Calculated properties

crystal; space group; case; functional; remark; result; measured
MoReS3Te; P3m1, #156; -; r2SCAN+D3(BJ); -; volume 19.1 Å3/atom; -
Ru3HfSc2Si3; Amm2, #38; -; PET-MAD-S 1.6 (machine-learned potential); without LO-TO splitting; highest Γ-point phonon frequency 374 cm⁻¹; -
In3Ni2; P-3m1, #164; -; DFT-LDA; -; volume 16.8 Å3/atom; volume 17.65 Å³/atom (diffraction)
BeMg4SSe4; R3m; -; PET-OMat-S (machine-learned potential); -; wavenumber of the lowest-lying optical phonon at the Brillouin zone centre (negative if imaginary) 33.85 cm⁻¹; -
CuPS; Pmn21, #31; -; HSE06 hybrid DFT; -; computed energy gap 0.00 eV; -
Ga2ZnSiN4; I-42m, #121; -; r2SCAN meta-GGA; -; E_f -0.80 eV per atom; -
ordered AgTe0.25S1.75; P1, #1; +2.4% biaxial strain in the (001) plane; DFT (PBEsol); doubtful; static dielectric constant κ 14.9; -
Sc3As2Se; Immm, #71; -; MACE-MPA-0 (machine-learned potential); -; K0 78 GPa; -
MgGeP2O8; C2/m, #12; -; DFT (PBEsol); -; static dielectric constant κ 9.1; -
Heusler InPd2Gd; -; +1% biaxial strain in the (001) plane; r2SCAN meta-GGA; without LO-TO splitting; highest Γ-point phonon frequency 140 cm⁻¹; -
CaMgSi; F-43m; -; PET-OMAD-S (machine-learned potential); -; "polycrystalline longitudinal sound velocity 6.268 km/s; transverse wave speed cT in a polycrystalline solid 3.651 km/s; Debye temperature ΘD from the average sound velocity 413.0 K"; -
Ta2Ru3; I4/mmm; -; r2SCAN meta-GGA; -; "crystallographic density Dx 14.15 g/cm3; mean distance to the closest neighbouring atom 2.624 Å; a-axis length 3.163 Å; lattice parameter c 15.60 Å; ⟨dNN⟩ (Ta site, 8-fold coordination) 2.682 Å"; -
NaBC; P-6m2, #187; -; MN15-L; doubtful: the gap is so narrow that the bands may be inverted; electron effective mass m* 0.36 m₀; -
OsKCsO4; I-4, #82; -; DFT-LDA; -; "ε∞ (isotropic average) 2.529; mean long-wavelength refractive index 1.590"; -
AgIrLa2; P4/mmm, #123; -; r2SCAN+D3(BJ)+SOC; -; "D(E) averaged from about 0.2 eV below to about 0.2 eV above EF 0.695 states/eV per atom; ⟨vF⟩ 5.623 10⁵ m/s"; -
Ni2CuSi; P4/mmm, #123; -; r2SCAN meta-GGA; -; bulk resistivity at room temperature 10.4 μΩ cm; -
ordered HgSe0.625Te0.375; P3m1, #156; -; DFT (PBEsol); -; K0 47 GPa; -
Ga4InAlP4Sb2; P1, #1; -; DFT (PBEsol); doubtful: it relaxed to a cell whose proportions differ from the given one's by over 8%; "hole effective mass (harmonic mean over directions) 0.152 m₀; arithmetic mean of the Voigt and Reuss shear moduli 39.59 GPa; Young's modulus (Voigt–Reuss–Hill average) 99.70 GPa; highest zone-center phonon frequency of the computed cell 413.1 cm⁻¹; alloy formation enthalpy from the Cm parent compounds InGa2P2Sb and AlGa2P2Sb 1.860 meV/atom; Poisson's ratio (Hill) 0.259"; -
Rb2TeF4Br2; I4/mmm; -; DFT (PBEsol); -; Debye temperature ΘD from the average sound velocity 119.1 K; -
BeCd2Te3; Cmc21; -; HSE06 hybrid DFT; -; computed minimum direct band gap 2.260 eV; -
2H-TaS2; P63/mmc; +3% biaxial strain in the (0001) plane, other dimensions held; HSEsol; -; computed energy gap 0.00 eV; -
Zn2BeS3; P3m1, #156; at 1 GPa; G0W0+BSE; -; index of refraction at 589 nm (excitons included) 2.390; -
GaAgPdPt; P4mm, #99; -; r2SCAN+SOC; -; "D(E) averaged from about 0.2 eV below to about 0.2 eV above EF 0.261 states/eV per atom; ⟨vF⟩ 9.207 10⁵ m/s"; -
AgAl3As2Te2; P-4m2; -; PET-OMAD-S (machine-learned potential); -; volume 26.2 Å3/atom; -
SnZrRa2O6; Fm-3m, #225; -; DFT (PBEsol); without LO-TO splitting; highest Γ-point phonon frequency 730 cm⁻¹; -
chalcopyrite CdSiP2; -; +0.5% uniaxial strain along [100]; N12; without LO-TO splitting; highest Γ-point phonon frequency 487 cm⁻¹; -
CrB-type YSi; Cmcm; -; PET-OMAD-S (machine-learned potential); -; K0 88 GPa; -
ordered Cd0.25Zn0.75O; R3m, #160; -2.4% biaxial strain in the (11-20) plane, other dimensions held; DFT (PBEsol); -; average of the two in-plane principal stresses (tension taken as positive) -7.711 GPa; -
VW4HfN6; P3m1, #156; -; DFT (PBEsol); "not the ground state; doubtful"; volume 9.9 Å3/atom; -
Fe2Mn2YLaP4; C222, #21; -; DFT (PBEsol); -; computed energy gap 0.00 eV; -
Cu4AgLi5; Cmmm, #65; -0.75% uniaxial strain along [100]; r2SCAN+rVV10; -; computed energy gap 0.00 eV; -
VTlCs2Se4; I-42m, #121; -2.25% uniaxial strain along [110]; HSE06 hybrid DFT; -; wavenumber of the lowest-lying optical phonon at the Brillouin zone centre (negative if imaginary) 29.30 cm⁻¹; -